Crystal & Space group & System & measured & Theory & Remark & Result \\
\hline
AlInN$_4$Sc$_2$ & P$\bar{4}$m2, no. 115 & (001)-plane biaxial strain: -0.75% & - & DFT (LDA) & - & electron band mass 0.35 mₑ \\
CrKO$_3$Y & Imm2, no. 44 & - & - & MACE-MPA-0 (machine-learned potential) & not the ground state; without LO-TO splitting & maximum zone-center phonon frequency (no LO-TO splitting) 547 cm⁻¹ \\
CLi & Immm, no. 71 & - & volume 11.99 Å³/atom (diffraction) & CHGNet 0.3.0 (machine-learned potential) & - & atomic volume 12.6 Å³/atom \\
Mn$_5$Pt$_2$Re & P4/mmm, no. 123 & under biaxial strain of +3% in the (001) plane, other dimensions fixed & - & DFT (LDA) & - & magnetic moment 0.50 μ_B/atom \\
CoCr$_2$Pb & Fm$\bar{3}$m, no. 225 & - & - & DFT-PBE & - & atomic volume 16.2 Å³/atom \\
strontium titanium trioxide & P4mm, no. 99 & under biaxial strain of +1.6% in the (001) plane, other dimensions fixed & - & DFT-PBEsol & - & frequency of the lowest Γ-point optical mode (negative values denote imaginary frequencies) -156.1 cm⁻¹ \\
Ag4AsBr & R-3m & - & - & PET-MAD-S 1.6 (machine-learned potential) & - & E$_f$ 0.02 eV/atom \\
ordered W$_{0.75}$Mo$_{0.25}$S$_2$ & - & free-standing 2D crystal, uniaxially strained in-plane by -2%, normal to a shortest lattice vector & - & DFT-PBEsol & - & mean nearest-neighbor separation 2.382 angstrom; height difference Δz between the highest and lowest atoms 3.149 angstrom; shortest Mo–neighbor distance in the first coordination shell 2.381 angstrom; longest Mo–neighbour distance in the first coordination sphere 2.398 angstrom; in-plane lateral strain 0.460 % \\
In8TeSSe6 & Cm & -0.8% biaxial strain in the (100) plane & - & r²SCAN+D3(BJ) & - & calculated E$_{gap}$ 1.00 eV \\
GeO$_8$SnTi$_2$ & Cmm2, no. 35 & - & - & WC & - & E$_f$ -2.45 eV/atom \\
GeO$_6$Pb$_2$Zr & Amm2, no. 38 & (100)-plane biaxial strain: -3.6% & - & DFT-HSE06 & - & calculated E$_{gap}$ 3.26 eV \\
copper diiodide & - & free-standing 2D crystal & - & DFT-r2SCAN & - & mean nearest-neighbor separation 2.547 angstrom; height difference Δz between the highest and lowest atoms 3.247 angstrom; lattice parameter a 3.924 angstrom; avg. NN distance at the Cu site (4 neighbors) 2.547 angstrom \\